First-principles data

We ran r2SCAN+rVV10 on a (110)-oriented surface of Cd2SiTe4 [I-4] (remark: from the mean of two faces 0.3 eV apart; about 0.5 eV less on a face of like energy) and found that its semilocal IP is 5.67 eV and its CBM depth below vacuum (semi-local functional) is 4.14 eV.
When InS (β, orthorhombic) is measured, the smallest direct gap is 2.58 eV. We ran rev-vdW-DF2 on indium(II) sulfide (InS) [P-6m2] and found that its theoretical direct band gap is 0.61 eV.
We ran r2SCAN on NaTi3N4 [R-3m] and found that its rigidity modulus is 127 GPa and its E is 310 GPa.
When CsSmP2S6 [P21] is calculated with the study of doping limits (r2SCAN, against HSE06's band edges), the EC − EF at the n-type doping limit is 0.87 eV.
When a (100)-oriented surface of TlReO3 [Cmcm] is calculated with r2SCAN, the specific surface energy is 0.1 J/m2.
When MgHg3S4 [P-43m] is calculated with a fit to the RPA's screening (on r2SCAN's bands), the reciprocal screening length is 1.20 Å⁻¹.
When BaCu10MnSb4S13 [Fmm2] is calculated with r2SCAN, the theoretical direct band gap is 0.82 eV.
We ran r2SCAN+rVV10 on Cs3Rb3Sr4Nb2O12 [C2/m] and found that its ΔHf is -2.6 eV/atom.
Measurements on AlF3 (R-3c) find a bulk modulus of 53.06 GPa (powder, 295 K, diamond-anvil X-ray diffraction). When aluminium trifluoride (AlF3) [P4/nmm] is calculated with r2SCAN, the bulk modulus B is 118 GPa.
We ran r2SCAN on Al5CO4N [P3] and found that its average volume per atom is 12 Å³ per atom.
When Ta10S21 [Pmma] is calculated with r2SCAN+rVV10, the average volume per atom is 20 Å³ per atom.
We ran r2SCAN on MoFe6Sb4 [I4/mmm] and found that its average volume per atom is 18 Å³ per atom.
When a (101)-oriented surface of Ca2CuAlO4 [P4/mmm] is calculated with r2SCAN, the ionization potential is 3.9 eV.
When Ba2WRe2O12 [C2/c] is calculated with PBEsol, the theoretical energy band gap is 3.5 eV.
We ran derived from HSE06, and from the study of doping limits (r2SCAN, against HSE06's band edges) on MgSc8(SH)6Se2S8 [C2] and found that its separation of the n-type and p-type Fermi-level pinning energies is 0.66 eV.
When NaCo2ThN2 [P-4m2] is calculated with r2SCAN, the ΔHf is -0.5 eV/atom.